Crystal, Symmetry, Case, measured, Method, Remark, Result
InGa6P7, R3m, "Al on the Ga site (site 1 of 6), substituted fraction x = 1/18", -, hybrid DFT (HSE06), -, calculated maximum bandgap in the neighbourhood of the Fermi energy 2.000 eV; calculated E_LUMO − E_HOMO 2.000 eV
HfTi2GeO8, Immm, "F substituting for O (next to 1 Hf and 2 Ti), 1 in 32", -, DFT-PBEsol, "doubtful: the moment doesn't fit the electron count, so bands are partly filled on this k-mesh", calculated maximum bandgap in the neighbourhood of the Fermi energy 1.833 eV; calculated E_LUMO − E_HOMO 0.000 eV
Ti2PtNiSi2, R3m, -, -, DFT (r2SCAN), -, calculated maximum bandgap in the neighbourhood of the Fermi energy 1.004 eV; calculated E_LUMO − E_HOMO 1.004 eV
In4Al4As3Sb5, Cm, "neutral antisite Sb on the As sublattice (site 1 of 2), 32-atom simulation cell", -, DD-PBE0, -, calculated maximum bandgap in the neighbourhood of the Fermi energy 0.690 eV; calculated E_LUMO − E_HOMO 0.690 eV
Cr2CoGaO6, R3, "Ge substituting for Co, 1 in 4", -, DFT-PBEsol, doubtful, calculated maximum bandgap in the neighbourhood of the Fermi energy 0.593 eV
beta-lutetium pyrosilicate, -, "Mn on the Lu site, substituted fraction x = 1/6", "undoped Lu2Si2O7 (C2/m): optical gap = 7.15 eV (10 K, exciton peak in synchrotron VUV luminescence excitation)", hybrid DFT (HSE06), -, calculated maximum bandgap in the neighbourhood of the Fermi energy 3.114 eV; calculated E_LUMO − E_HOMO 3.114 eV; total magnetization of the cell 4 μB; maximum spin magnetic moment on a single atom 3.580 μB
Bi3Sb3Se2Te7, Cm, "P on the Se site (next to 1 Bi and 2 Sb), substituted fraction x = 1/6", -, HSE06+D3(BJ), -, calculated maximum bandgap in the neighbourhood of the Fermi energy 0.461 eV; calculated E_LUMO − E_HOMO 0.000 eV
Li3H3N2, Pm, "O on the N site (4-fold site), substituted fraction x = 1/8", -, MGGAC, -, calculated maximum bandgap in the neighbourhood of the Fermi energy 1.747 eV; calculated E_LUMO − E_HOMO 0.000 eV
CdInGaSe2Te2, C2, -, -, r2SCAN+D4, -, calculated maximum bandgap in the neighbourhood of the Fermi energy 1.446 eV; calculated E_LUMO − E_HOMO 1.446 eV
Cd3Zn4O7, R3m, "neutral Zn monovacancy (site 3 of 4), 42-atom simulation cell", -, hybrid DFT (HSE06), "doubtful: the moment doesn't fit the electron count, so bands are partly filled on this k-mesh", calculated maximum bandgap in the neighbourhood of the Fermi energy 0.710 eV; calculated E_LUMO − E_HOMO 0.000 eV; total magnetization of the cell 1 μB; maximum spin magnetic moment on a single atom 0.403 μB
GdOCl, P4/nmm, "S substituting for Cl, 1 in 8", -, DD-r2SCANH, -, calculated maximum bandgap in the neighbourhood of the Fermi energy 3.602 eV; calculated E_LUMO − E_HOMO 2.451 eV; total magnetization of the cell 57 μB; maximum spin magnetic moment on a single atom 6.950 μB
InGa4Al3P8, P-42m, "S on the P site (next to 1 Al, 2 Ga and 1 In), substituted fraction x = 1/16", -, hybrid DFT (HSE06), -, calculated maximum bandgap in the neighbourhood of the Fermi energy 1.951 eV; calculated E_LUMO − E_HOMO 0.000 eV
LiCl2, P-1, -, -, DFT-PBEsol, -, calculated maximum bandgap in the neighbourhood of the Fermi energy 2.581 eV; calculated E_LUMO − E_HOMO 2.581 eV
MgPbSSe, P-6m2, "neutral Pb-on-Se antisite, 32-atom cell", -, hybrid DFT (HSE06), doubtful, calculated maximum bandgap in the neighbourhood of the Fermi energy 0.252 eV; total magnetization of the cell 0.500 μB; maximum spin magnetic moment on a single atom 0.125 μB
Cu3Nb2O8, P-1, "Be on the Cu site (site 1 of 2), substituted fraction x = 1/6", "Cu3Nb2O8 (P-1): band gap = 2.5 eV (film, 145 nm, 295 K, UV-vis absorption edge)", DFT (r2SCAN), not the ground state, calculated maximum bandgap in the neighbourhood of the Fermi energy 1.105 eV; calculated E_LUMO − E_HOMO 0.705 eV
Ga4Al2BP7, R3m, "neutral B-on-P antisite (site 1 of 7), 56-atom cell", -, DFT (r2SCAN), -, calculated maximum bandgap in the neighbourhood of the Fermi energy 0.601 eV; calculated E_LUMO − E_HOMO 0.000 eV
Ga4AsSb3, Cm, "Al on the Ga site (site 2 of 6), Al doping level: 12.5%", "undoped GaAs0.25Sb0.75 (alloy, F-43m): band gap = 0.68 eV (polycrystal, 300 K, optical)", GW (G₀W₀@r2SCAN), -, calculated maximum bandgap in the neighbourhood of the Fermi energy 0.841 eV; calculated E_LUMO − E_HOMO 0.841 eV
Cs2AgAuCl2Br4, I4/mmm, -, -, vdW-DF3-opt1, -, calculated maximum bandgap in the neighbourhood of the Fermi energy 1.164 eV; calculated E_LUMO − E_HOMO 0.698 eV
silica, C2/m, -, "SiO2 (hexagonal, P3121): band gap = 8.9 eV (direct)", r2SCAN+D3(BJ), -, calculated maximum bandgap in the neighbourhood of the Fermi energy 6.331 eV; calculated E_LUMO − E_HOMO 6.331 eV
cation-ordered rock salt lithium orthoniobate, -, -, -, r2SCANh, -, calculated maximum bandgap in the neighbourhood of the Fermi energy 5.385 eV; calculated E_LUMO − E_HOMO 5.385 eV
ferroelectric lithium tantalate, -, "Rh on the Ta site, substituted fraction x = 1/8", undoped LiTaO3 (R3c): band gap = 4.7 eV, RS-DDH, -, calculated maximum bandgap in the neighbourhood of the Fermi energy 1.584 eV; calculated E_LUMO − E_HOMO 0.000 eV; total magnetization of the cell 2 μB; maximum spin magnetic moment on a single atom 1.060 μB
NaScIn2Cl6, R3, "Br on the Cl site (next to 1 Na and 1 Sc), substituted fraction x = 1/18", -, hybrid DFT (HSE06), -, calculated maximum bandgap in the neighbourhood of the Fermi energy 4.122 eV; calculated E_LUMO − E_HOMO 4.122 eV
Be2BO3F, R-3c, "Si on the B site, substituted fraction x = 1/6", -, GW (G₀W₀@r2SCAN), -, calculated maximum bandgap in the neighbourhood of the Fermi energy 5.061 eV; calculated E_LUMO − E_HOMO 5.061 eV
beta-aluminum titanate, -, "Pd on the Ti site, substituted fraction x = 1/6", -, hybrid DFT (HSE06), -, calculated maximum bandgap in the neighbourhood of the Fermi energy 3.161 eV; calculated E_LUMO − E_HOMO 3.161 eV
2H-BaNiO3, P63/mmc, -, -, HSE12s, -, calculated maximum bandgap in the neighbourhood of the Fermi energy 3.735 eV; calculated E_LUMO − E_HOMO 3.735 eV
cadmium sulfide, R3m, "neutral S monovacancy (site 3 of 4), 32-atom simulation cell", "undoped CdS (phase not stated): band gap = 2.47 eV (hexagonal, 6mm symmetry)", r2SCAN+SOC, -, calculated maximum bandgap in the neighbourhood of the Fermi energy 1.670 eV; calculated E_LUMO − E_HOMO 1.670 eV
IrPS3Se, P-1, "Bi on the Se site, substituted fraction x = 1/6", -, DFT (LDA), -, calculated maximum bandgap in the neighbourhood of the Fermi energy 0.857 eV; calculated E_LUMO − E_HOMO 0.000 eV
Ta2O5, Pmmn, -, Ta2O5 (phase not stated): band gap = 3.85 eV (crystalline), AM05, -, calculated maximum bandgap in the neighbourhood of the Fermi energy 2.307 eV; calculated E_LUMO − E_HOMO 2.307 eV
CsYZnSe3, Cmcm, "Bi substituting for Se (4-fold site), 1 in 18", "undoped CsYZnSe3 (Cmcm): band gap = 2.29 eV ((001) face, optical)", DFT-PBEsol, -, calculated maximum bandgap in the neighbourhood of the Fermi energy 1.554 eV; calculated E_LUMO − E_HOMO 0.000 eV
K2Li2RhO4, C2/m, -, -, DFT-PBEsol, -, calculated maximum bandgap in the neighbourhood of the Fermi energy 1.026 eV; calculated E_LUMO − E_HOMO 0.031 eV
SnTaO3, C2, "Al on the Sn site (site 2 of 2), substituted fraction x = 1/6", -, DFT (r2SCAN), "doubtful: the moment doesn't fit the electron count, so bands are partly filled on this k-mesh", calculated maximum bandgap in the neighbourhood of the Fermi energy 0.593 eV; calculated E_LUMO − E_HOMO 0.000 eV
Pb3Sn2S4Se, C2, "Cu on the Pb site (site 3 of 3), substituted fraction x = 1/15", -, hybrid DFT (HSE06), "doubtful: the cells may differ in a second way, such as a distortion that only some of them made, so their differences needn't come from the stated change", calculated maximum bandgap in the neighbourhood of the Fermi energy 0.541 eV